According to PBE, Cu₂SiO₃ (Cmc2₁, no. 36) has a calculated bandgap of 1.3 eV.
At the AM05 level, Sn₃CuAg (P3m1, no. 156) shows a calculated bandgap of 0.0 eV.
According to SCAN, ZnMgO₂ (P-4m2, no. 115) (-2% biaxial strain parallel to (100)) has a calculated bandgap of 2.5 eV. As measured, Mg0.5Zn0.5O (alloy) has a band gap of 4.5 eV (film).
According to LAK, L12 zirconium trialuminide has a calculated bandgap of 0.0 eV. Experiment gives ZrAl3 (tetragonal, I4/mmm) a band gap of 0 eV (a metal, no gap).
According to GW (G0W0 from PBE), B3 aluminium arsenide has a calculated bandgap of 1.9 eV. In the lab, it shows a band gap of 2.16 eV.
At the HSEsol level, InBPSb (P3m1, no. 156) shows a calculated bandgap of 0.8 eV.
At the PBEsol level, HfSiC₂ (P3m1, no. 156) (at a pressure of 6 GPa) shows a calculated bandgap of 1.2 eV.
At the LDA level, Pt₂AgTi (P-6m2, no. 187) shows a calculated bandgap of 0.0 eV.
According to HSE06, 2H-germanium (at a pressure of 1.5 GPa) has a calculated bandgap of 0.3 eV.
At the vdW-DF-cx level, Co2HfSi2 (I4/mmm) shows a calculated bandgap of 0.0 eV.
According to GW (G0W0 from PBE), InGaN2 (P3m1) has a calculated bandgap of 1.0 eV. When In0.5Ga0.5N (alloy, wurtzite, P63mc) is measured, the band gap is 1.75 eV (film, 295 K, optical absorption).
According to PBEsol, Li3Bi (Fm-3m) (on the lattice of Li3Sb) has a calculated bandgap of 0.4 eV. Experimentally, unstrained Li3Bi (Fm-3m) has a band gap of 0.7 eV (thermal gap).
According to WC, layered LiCoO2 (R-3m) (at 6 GPa) has a calculated bandgap of 1.1 eV.
At the GLLB-SC level, antifluorite Li2S (Fm-3m) shows a calculated bandgap of 6.0 eV.
At the PBEsol level, rhombohedral elemental antimony (R-3m, no. 166) (-2% biaxial strain parallel to (0001)) shows a calculated bandgap of 0.0 eV. As measured, unstrained Sb (amorphous) has a band gap of 0.1 eV.
At the r²SCAN+D4 level, AlIn₂N₃ (Imm2, no. 44) (with the lattice vectors of Ga₂AlN₃) shows a calculated bandgap of 1.7 eV.